Calculated properties

crystal, space group, case, method, remark, result, expt.
PdCd3, "Pm-3m, cubic", "neutral Pd interstitial (Pd_i), Pd-rich limit, 32-atom supercell", PBEsol, doubtful, formation energy 1.65 eV, -
Ta2HfSi6, C222, "(001) surface, 19.9 Å film", PBE, -, density of states within about 0.2 eV of the Fermi level 0.388 states/eV per atom, -
NbMo3Se8, "Pmm2, orthorhombic", "Cl-for-Se substitution (Cl_Se) (site 3 of 4), 1 out of 16", rev-vdW-DF2, -, substitution energy 0.12 eV, -
orthorhombic tridymite (silica), "C222_1, orthorhombic", "(110) surface plane, t_film = 13.2 Å", r2SCAN, -, ionization potential 6.60 eV, SiO2 (amorphous): ionisation energy = 9.4 eV
Ti3Co3SiGe2, "P-6, hexagonal", -, r2SCAN, -, magnetic moment 0.17 μB/atom, -
CuAuSn(001), "I4/mmm, tetragonal", t_film = 19.4 Å, LDA, -, work function 4.82 eV, -
BaCaGa8, "Cmmm, orthorhombic", -, rSCAN, doubtful: it includes the strain energy of another functional's geometry, formation energy -0.43 eV/atom, -
Sn4S5TeSe2, "Pm, monoclinic", -, HSE06, -, calculated band gap 0.00 eV, -
In4GaSb3As2, Cm, -, SevenNet-0 (machine-learned potential), -, volume 32.3 Å³/atom, -
TiNbRu4Al2, "P4/mmm, tetragonal", "neutral Al vacancy (V_Al) (site 1 of 2), 32-atom supercell, referenced to the pure elements", r2SCAN, -, formation energy 5.47 eV, -
Al6As3SbP2, "Cm, monoclinic", "neutral Sb-on-P antisite defect (Sb_P), 36-atom supercell, referenced to the pure elements", PET-OMat-S (machine-learned potential), -, formation energy 1.22 eV, -
gamma-indium monoselenide, -, -, PET-OMat-S (machine-learned potential), doubtful: it includes the strain energy of another functional's geometry, formation energy -0.51 eV/atom, formation enthalpy = -118 kJ/mol (at 298 K)
Hf2TaS5Se, "Cm, monoclinic", "sheet, 1 layer thick", PBE, doubtful: it includes the strain energy of another functional's geometry, formation energy -1.36 eV/atom, -
FeTi2O4, "Fd-3m, cubic", -, PBEsol, -, formation energy -2.44 eV/atom, -
W2CoNi(110), "Pmmm, orthorhombic", t_film = 4.3 Å, PBE, -, calculated band gap 0.00 eV, -
Rh4SbAs, "R-3m, rhombohedral", "P-for-As substitution (P_As), with 14.3% phosphorus", PBEsol, -, density of states within about 0.4 eV of the Fermi level 0.427 states/eV per atom, -